Calculated properties

According to DFT-PBE, orthorhombic TiTaSiGe (space group Pmmm) has a density of states within about 0.2 eV of the Fermi energy of 0.480 states/eV per atom. At the DFT-PBEsol level, rhombohedral ZrHfGeN (space group R3m) shows a V/N of 15 Å^3/atom. According to DFT-PBE, orthorhombic W<sub>2</sub>MoO<sub>9</sub> (space group Cmmm) (applied [100]–[010] shear of +0.75%) (remark: doubtful) has a m<sub>e</sub>* of 0.23 m0. At the DFT-PBEsol level, PbSrTi2O6 (space group P4/mmm) shows a V/N of 12 Å^3/atom. According to DFT-PBE, orthorhombic BaCl<sub>2</sub> has a density of 3.797 g/cm3, an average nearest-neighbor distance of 3.134 Å, a lattice constant a of 7.960 Å, a cell parameter along the b axis of 4.809 Å, a c-axis length of 9.515 Å and a mean radius of the first coordination shell around the chlorine site of 3.171 Å. As measured, BaCl2 (Pnma) has a density of 3.86 g/cm³ (orthorhombic, 298 K) and a = 7.878, b = 4.731, c = 9.415 Å (diffraction, on the paper's own axes). At the DFT-PBEsol level, rhombohedral HfZr<sub>2</sub>NbN<sub>4</sub> (space group R3m) (uniaxially strained by +1.5% along [0001]) shows a lattice constant a of 3.165 Å, a c-axis length of 31.55 Å, a density of 9.277 g/cm3, an average nearest-neighbor distance of 2.237 Å, a shortest Nb–neighbor distance in the first coordination shell of 2.218 Å and a longest Nb–neighbour distance in the first coordination sphere of 2.247 Å. According to LAK, trigonal Ge<sub>2</sub>Au<sub>2</sub>Te<sub>5</sub> (space group P-3m1) (at the lattice parameters of Ge<sub>2</sub>Ga<sub>2</sub>Te<sub>5</sub>) (remark: doubtful) has a density of states within about 0.2 eV of the Fermi energy of 0.431 states/eV per atom. At the DFT-PBEsol level, hexagonal Y<sub>3</sub>NiAlS<sub>7</sub> (space group P6<sub>3</sub>) (spin polarisation off) (remark: doubtful: it includes the strain energy of another functional's geometry) shows a total energy minus that of the run with ferromagnetic starting moments of 103.2 meV per Ni atom. According to DFT-PBEsol, rock-salt LiCl has a static dielectric constant of 12. Measurements on it find a static permittivity of 11.05 (298 K, at 2 MHz). At the WC level, Ge3SiO8 (space group Imm2) (remark: doubtful: it includes the strain energy of another functional's geometry) shows an energy relative to the Cmmm ordering of 3.019 meV per atom. According to DFT-PBEsol, Ga3AlO6 (space group R3) (+1.5% uniaxial strain along [0001]) has a V/N of 10 Å^3/atom. At the DFT-PBE level, rhombohedral Co<sub>3</sub>PO<sub>4</sub>F<sub>3</sub> (space group R3) shows an E<sub>f</sub> of -1.4 eV atom⁻¹. At the SevenNet-0 (machine-learned potential) level, orthorhombic HfSiO<sub>4</sub> (space group Ima2) (+1% strain along [100], no Poisson relaxation) shows a strain energy E<sub>s</sub> of 0.793 meV per atom and a uniaxial stress (tension positive) of 0.997 GPa. At the SevenNet-0 (machine-learned potential) level, CoNi3Si8 (space group Pm-3m) (+1% biaxial strain in the (001) plane) shows a strain energy E<sub>s</sub> of 0.446 meV per atom and a mean in-plane stress σ<sub>∥</sub> (positive = tensile) of 0.577 GPa. According to PBE+D3, trigonal ZnSiN<sub>2</sub> (space group P3m1) (+2.25% equibiaxial strain in (0001)) has a strain energy E<sub>s</sub> of 11.74 meV per atom and a mean in-plane stress σ<sub>∥</sub> (positive = tensile) of 8.077 GPa. At the GW (G0W0@PBE) level, cubic TiO<sub>2</sub> (space group Fd-3m) shows a calculated band-gap energy of 5.6 eV. Experimentally, TiO2 (phase not stated) has a band gap of 3.1 eV (298 K). At the DFT-PBEsol level, PbGeO2 (space group Cmc21) shows an E<sub>f</sub> of -1.1 eV atom⁻¹. According to DFT (r2SCAN), tetragonal RhNiAl<sub>2</sub> (space group P4/mmm) has an E<sub>f</sub> of -0.9 eV atom⁻¹. According to r²SCAN+D3(BJ)-ATM, rhombohedral ordered Mg<sub>0.5</sub>Zn<sub>0.5</sub>O (space group R3m) has a lowest Γ-point phonon frequency excluding acoustic modes (imaginary reported as negative) of 120.0 cm-1, an orientationally averaged electronic relative permittivity ε<sub>r</sub>,∞ of 3.468, a static refractive index n(0) averaged over directions of 1.862 and a Δn (n<sub>e</sub> − n<sub>o</sub>) of -0.031. At the DFT-PBE level, monoclinic SnGeSi<sub>2</sub>O<sub>8</sub> (space group P2/m) (+2.4% equibiaxial strain in (001)) shows a longest Ge–neighbour distance in the first coordination sphere of 1.951 Å and a perpendicular strain ε<sub>⊥</sub> along the (001) normal of -2.400 %. At the DFT-PBEsol level, Ruddlesden-Popper Sr2SnO4 (space group I4/mmm) (-1.2% biaxial strain in the (100) plane) shows a m<sub>e</sub>* of 0.36 m0. According to DFT-PBEsol, trigonal CdMg<sub>2</sub>Bi<sub>2</sub> (space group P-3m1) has a density of states within about 0.2 eV of the Fermi energy of 0.299 states/eV per atom. At the RPBE level, cubic In<sub>4</sub>AsN<sub>3</sub> (space group P-43m) shows a Hill shear modulus of 35.90 GPa, a Young's modulus E in the Hill approximation of 93.96 GPa, a C<sub>11</sub> of 113.7 GPa, a C<sub>12</sub> of 65.97 GPa, a C<sub>44</sub> of 47.19 GPa and a VRH Poisson's ratio of 0.309. According to DFT-PBEsol, orthorhombic CsPbSnCl<sub>5</sub> (space group Fmmm) has a calculated smallest valence-to-conduction band gap at the same k-point of 3.101 eV. At the DFT-PBEsol level, monoclinic ordered In<sub>0.5</sub>Ga<sub>1.5</sub>O<sub>3</sub> (space group Cm) (+1% biaxial (010) strain at constant perpendicular cell length) shows an average nearest-neighbor distance of 1.886 Å, a shortest Ga–neighbor distance in the first coordination shell of 1.793 Å and a longest Ga–neighbour distance in the first coordination sphere of 2.180 Å. At the AM05 level, rhombohedral InTe<sub>3</sub> (space group R3m) shows an E<sub>f</sub> of 0.0 eV atom⁻¹. According to Stillinger-Weber (force field), hexagonal HgS (space group P6<sub>3</sub>mc) has a lowest Γ-point phonon frequency excluding acoustic modes (imaginary reported as negative) of 38.08 cm-1. At the PET-OMat-S (machine-learned potential) level, Zr2VRu3Si3 (space group Amm2) (-4.5% uniaxial strain along [100], other dimensions held) shows a strain energy E<sub>s</sub> of 26.39 meV per atom and a uniaxial stress (tension positive) of -12.23 GPa. According to SevenNet-l3i5 (machine-learned potential), monoclinic Zr<sub>4</sub>Nb<sub>2</sub>CN<sub>5</sub> (space group Pm) (+1% equibiaxial strain in (100)) has a V/N of 12 Å^3/atom. At the DFT-PBEsol level, Cd3HgS4 (space group P3m1) (+2% uniaxial strain along [11-20]) shows a hole effective mass m<sub>h</sub>* harmonically averaged over directions of 0.200 m0, a strain energy E<sub>s</sub> of 1.392 meV per atom and a uniaxial stress (tension positive) of 0.963 GPa. According to DFT-PBE, HoCo4Sn12 (space group Im-3) has a V/N of 23 Å^3/atom. At the DFT-PBEsol level, hexagonal ZrN (space group P6<sub>3</sub>/mmc) (-1% equibiaxial strain in (11-20)) shows a lowest Γ-point phonon frequency excluding acoustic modes (imaginary reported as negative) of 186.2 cm-1.